{"compound": "MgCdTe2", "space_group": "P-4m2, #115", "system": "-2.4% uniaxial strain along [001]", "method": "SevenNet-l3i5 (machine-learned potential)", "lowest zone-centre optic mode frequency (negative when imaginary) [cm^-1]": 36.38}
{"compound": "Na5LiSe6", "space_group": "P-62m, #189", "system": "+1.6% uniaxial strain along [001]", "method": "GGA-PBEsol", "mean atomic volume [A^3/atom]": 24.6}
{"compound": "C14 Laves phase TiFe2", "space_group": "P63/mmc, #194", "method": "EAM (force field)", "mean atomic volume [A^3/atom]": 13.3, "measured": "volume 13.00 Å³/atom (diffraction)"}
{"compound": "germanium(IV) nitride", "space_group": "P31c, #159", "system": "-2.4% biaxial strain in the (0001) plane", "method": "revPBE", "theoretical energy gap [eV]": 2.76}
{"compound": "Sn3Si", "space_group": "P3m1, #156", "method": "LAK", "electronic DOS in a window of about ±0.2 eV centered on the Fermi energy [states/eV per atom]": 0.036}
{"compound": "MgZnO2", "space_group": "R-3m, #166", "system": "+1.2% biaxial strain in the (0001) plane", "method": "rigid-ion Morse (force field)", "mean atomic volume [A^3/atom]": 9.4}
{"compound": "demicheleite-(Cl) (BiSCl)", "space_group": "Pnma", "system": "-4.5% uniaxial strain along [010]", "method": "CHGNet 0.3.0+D3(BJ) (machine-learned potential)", "remark": "doubtful: it relaxed to a cell whose proportions differ from the given one's by over 8%", "mean atomic volume [A^3/atom]": 23.3, "measured": "unstrained BiSCl (Pnma): volume 25.33 Å³/atom (diffraction)"}
{"compound": "Mg2ZnO3", "space_group": "I4/mmm, #139", "system": "+0.75% biaxial strain in the (001) plane", "method": "HSE", "theoretical smallest valence-to-conduction band gap at the same k-point [eV]": 5.067}
{"compound": "zinc gallium selenide", "space_group": "Ama2, #40", "system": "+1% biaxial strain in the (001) plane", "method": "PBE+U", "theoretical smallest valence-to-conduction band gap at the same k-point [eV]": 0.848, "measured": "unstrained ZnGa2Se4 (defective stannite, I-42m): band gap 2.32 eV (single crystal, 298 K, optical absorption)"}
{"compound": "RbLuF4", "space_group": "R-3m, #166", "method": "GGA-PBEsol", "C44 [GPa]": 31.48, "Voigt-Reuss-Hill Poisson ratio ν_VRH": 0.289, "longitudinal wave velocity of the polycrystalline aggregate [km s⁻¹]": 4.122, "transverse wave speed c_T in a polycrystalline solid [km s⁻¹]": 2.245, "Θ_D (elastic) [K]": 296.8}
{"compound": "Cu2MnSn", "space_group": "Ama2", "system": "+1% uniaxial strain along [100]", "method": "PET-OMat-S (machine-learned potential)", "remark": "not the ground state", "mean atomic volume [A^3/atom]": 14.9, "measured": "unstrained Cu2MnSn (Fm-3m): volume 14.72 Å³/atom (diffraction)"}
{"compound": "RbNiGaF6", "space_group": "Imma, #74", "method": "PBE+U", "mean atomic volume [A^3/atom]": 15.4}